HSE run on CrOBr, isolated sheet finished: calculated band gap = 2.98 eV
HSE06@PBE run on scheelite-type HfGeO4, under +4.5% shear between [100] and [001] finished: calculated band gap = 6.23 eV
GGA-PBE run on CoCuAl4 (P4/mmm) finished: calculated band gap = 0.00 eV
HSE06@PBE run on Mo4S5Se3 (Pm), -2.4% biaxial strain in the (001) plane finished: calculated band gap = 1.29 eV
DFT-LDA run on tetragonal zirconium selenide ZrSe2 (#137) finished: calculated band gap = 0.30 eV; vs lab value: ZrSe2 (1T, P-3m1): band gap = 1.2 eV
GGA-PBEsol run on Mg3Hf2O7 (Cmc21) finished: calculated band gap = 4.47 eV
HSEsol run on hafnium telluride HfTe2, isolated sheet, in the unit cell of VTe2 finished: calculated band gap = 0.00 eV
B3LYP run on tetragonal CdHgBr2I2 (#115), uniaxially strained by +1% along [110] finished: calculated band gap = 2.45 eV
GGA-PBE run on empressite (AgTe) finished: calculated band gap = 0.34 eV; vs lab value: band gap = 0.73 eV (orthorhombic)
PBEsol+D3(BJ) run on trigonal indium gallium aluminum antimonide InGaAl2Sb4 (#156), P3m1 ordering, 10% unlike pairs (remark: doubtful: so small a gap may close between the k-points) finished: calculated band gap = 0.02 eV
AM05 run on monoclinic HfGe2TiO8 (#12), +2% (010) biaxial strain, out-of-plane dimension fixed finished: calculated band gap = 1.37 eV
DFT-LDA run on Ti3Mn3InSb (Amm2) (remark: doubtful) finished: calculated band gap = 0.00 eV
HSE06@PBE run on cubic lanthanum gallium oxide LaGaO3 (#221), P = 2 GPa finished: calculated band gap = 5.07 eV; vs lab value: LaGaO3 (orthorhombic perovskite, Pnma) at ambient pressure: band gap = 4.4 eV
DFT-LDA run on tetragonal Ag-Co-Ni compound AgCo2Ni (#99) finished: calculated band gap = 0.00 eV
PBE0@PBE run on SnSiO4 (Cmmm) finished: calculated band gap = 4.78 eV
GGA-PBE run on orthorhombic ordered Cu3Sn0.5Ge0.5 (#25), uniaxially strained by +1% along [001] finished: calculated band gap = 0.00 eV